DFT results

crystal & space group & system & experimental value & method & remark & result \\
\hline
B1 scandium mononitride(001) & - & t_film = 15.8 Å & - & DFT-r2SCAN & - & specific surface energy 1.37 J m⁻² \\
HfTiGe2 & Amm2 & (010) surface, 5.6 Å film & - & PET-OMat-S (machine-learned potential) & - & specific surface energy 1.51 J m⁻² \\
monoclinic In2GaAl3As6 & C2/m, No. 12 & neutral indium vacancy (V_In), 36-atom supercell, referenced to the pure elements & - & DFT-PBE & doubtful: it includes the strain energy of another functional's geometry & E_f 0.88 eV \\
trigonal MoSeTe & P-3m1, No. 164 & isolated sheet, 1 monolayer & - & HSE06@PBE & - & calculated E_gap 1.84 eV \\
hexagonal close-packed rhenium(11-20) & - & t_film = 9.7 Å & - & DFT-r2SCAN & - & D(E) averaged from about 0.2 eV below to about 0.2 eV above EF 0.664 states/eV per atom \\
chalcopyrite silver gallium diselenide(110) & - & t_film = 4.2 Å & - & HSE06@PBE & - & ionization energy 6.67 eV \\
orthorhombic Al2HfO5 & Cmcm, No. 63 & - & - & DFT-r2SCAN & - & average volume per atom 11.0 Å³ per atom \\
orthorhombic Sr3P4(010) & Fdd2, No. 43 & t_film = 8.6 Å & - & DFT-PBEsol & - & ionization energy 3.22 eV \\
moissanite-6H (silicon carbide) & - & substitutional indium on the silicon site (In_Si) (site 3 of 3), on 1 of 24 sublattice sites & - & DFT-PBE & - & lattice parameter a 3.111 Å; length of lattice vector c 15.33 Å; average nearest-neighbor distance at the 4-coordinate dopant site 2.133 Å; relative change in volume per atom 2.066 % \\
hexagonal RbMo3Te3 & P6_3/m, No. 176 & substitutional cesium on the rubidium site (Cs_Rb), on 1 of 4 sublattice sites & - & PET-OMat-S (machine-learned potential) & - & substitutional energy -0.12 eV \\
trigonal NbWMo & P3m1, No. 156 & - & - & revPBE & - & D(E) averaged from about 0.2 eV below to about 0.2 eV above EF 0.491 states/eV per atom; Fermi-surface average of vF 7.673 10⁵ m/s \\
rhombohedral BePdF6 & R-3, No. 148 & - & - & DFT (LDA) & doubtful: it includes the strain energy of another functional's geometry & formation energy from the elements -2.12 eV/atom \\
MnGa & - & (110)-oriented slab, roughly 9 Å in thickness, corresponding to a {100} face of the cubic parent & - & revPBE & - & D(E) averaged from about 0.2 eV below to about 0.2 eV above EF 0.644 states/eV per atom; spin polarisation near the Fermi level -2.66 %; max. atomic spin moment ms 2.704 Bohr magnetons \\
rhombohedral Li2SbNbO6 & R-3, No. 148 & - & - & DFT-PBEsol & - & average volume per atom 10.5 Å³ per atom \\
orthorhombic TiNbGe4 & F222, No. 22 & - & - & DFT-PBE & - & lattice parameter a 5.057 Å; cell length b 8.709 Å; length of lattice vector c 8.888 Å; density 7.319 g/cm³; average distance from each atom to its closest neighbor 2.651 Å; shortest interatomic distance 2.644 Å \\
trigonal In2GaN2As(11-20) & P3m1, No. 156 & t_film = 5.4 Å & - & PET-MAD-S 1.6 (machine-learned potential) & - & specific surface energy 0.58 J m⁻² \\
monoclinic chromium difluoride & P2_1/c, No. 14 & - & volume 12.96 Å³/atom (diffraction) & DFT-PBEsol & - & average volume per atom 12.9 Å³ per atom \\
tetragonal NbW2CrP2 & P4mm, No. 99 & - & - & PET-OMat-S (machine-learned potential) & - & C44 98.25 GPa; Voigt-Reuss-Hill Poisson ratio ν_VRH 0.250; longitudinal wave speed cL in a polycrystal 5.752 km s⁻¹; transverse sound velocity vt of the polycrystalline aggregate 3.321 km s⁻¹; elastic Debye temperature θD 449.8 K \\
cubic boron antimonide & - & - & - & PET-OMAD-S (machine-learned potential) & - & G_VRH 70.69 GPa; Young's modulus (Voigt–Reuss–Hill average) 171.3 GPa; C11 167.6 GPa; C12 64.75 GPa; C44 87.47 GPa; Voigt-Reuss-Hill Poisson ratio ν_VRH 0.212 \\
rhombohedral Y2PtPdBi2(11-20) & R3m, No. 160 & t_film = 9.4 Å & - & DFT-PBE & doubtful: it includes the strain energy of another functional's geometry & specific surface energy 1.05 J m⁻² \\
C49 zirconium disilicide & - & - & a = 3.72, b = 14.76, c = 3.67 Å (diffraction, on the paper's own axes), density 4.88 g/cm³ (orthorhombic, theoretical density) & DFT-PBEsol & - & lattice parameter a 3.676 Å; cell length b 14.57 Å; length of lattice vector c 3.658 Å; density 4.995 g/cm³; average distance from each atom to its closest neighbor 2.567 Å; shortest interatomic distance 2.412 Å \\
Nb2W2MoS10 & - & Se substituting for S (site 4 of 5) in a sheet, 1 in 20 & - & DFT-HSE06 & doubtful: this k-mesh is coarse for a metal & workfunction 5.93 eV \\
rhombohedral SnBiSbTe4 & R3m, No. 160 & isolated sheet, 2-layer slab & - & HSEsol & doubtful & ionization energy 5.19 eV \\
hexagonal PbCdTe2 & P6_3mc, No. 186 & isolated sheet, 2-layer slab & - & DFT (LDA) & doubtful & workfunction 3.10 eV \\